formula; space group; theory; calculated band gap [eV]; experiment
Ta3SiO6; R-3m; HSE06; 1.01; -
TiHf2O6; Pca2_1; r²SCANh; 4.48; -
MgAgLuTe3; R3m; HSE06; 1.62; -
CdMg5S6; C2/m; HSE06; 3.06; -
Mg3CsGeSb; P4/nmm; HSE06; 1.00; -
AlAsO4; I-4; DD-r²SCANH with spin-orbit coupling; 9.59; -
BeB2O4; I-42d; DD-r²SCANH; 11.69; -
ThY2Ge4Si8O4; R-3m; r2SCAN; 0.69; -
K2Hf3O6(O2); P21/m; HSE06; 4.96; -
GeS2; Pmc2_1; DD-r²SCANH with spin-orbit coupling; 2.80; GeS2 (phase not stated): band gap = 3.4 eV
RhBO3; Cmcm; DD-RSH-CAM with spin-orbit coupling; 4.07; -
Ir2Si3Te3; R-3; r2SCAN; 1.14; -
TlGaO2; C2; r²SCAN+rVV10; 2.71; -
Gd3YO6; Ia-3; HSE06; 5.28; -
D011 Al3Ni; -; r2SCAN; 0.00; band gap = 0 eV (metallic, no gap)
Cd6Pt6Rb; Immm; r2SCAN; 0.00; -
BaB2Se6; Cmce; HSE06; 2.62; -
Ca5Ge2N6; C2/m; HSE06; 3.25; -
chalcopyrite SnBeP2; -; HSE06; 1.65; -
Pd2ZnS3; I-4m2; HSE06; 1.58; -
glaserite-type K1.5Na0.5MoO4; P-3m1; HSE06; 6.04; -
HfSc2O5; Cmcm; r2SCAN; 5.30; -
In2PS; I4_1/amd; r2SCAN; 0.00; -
C14 Ni3Ta2Si; -; r2SCAN; 0.00; -
Ga3Ta5C; P6_3/mcm; r2SCAN; 0.00; -
AuAgI2; C2/c; HSEsol; 2.72; -
WTa4HfN6; P3; r2SCAN; 0.00; -
Pt6AsS11; P2/m; r2SCAN; 0.70; -
hexagonal MoP; -; r2SCAN; 0.00; band gap = 0 eV (a metal, no gap)
AlBe3AgTe5; P1; DD-RSH-CAM with spin-orbit coupling; 2.60; -
Be2ClF7; Cc; r²SCAN+rVV10; 4.22; -
scheelite NbLuO4; I4_1/a; HSE06; 5.35; -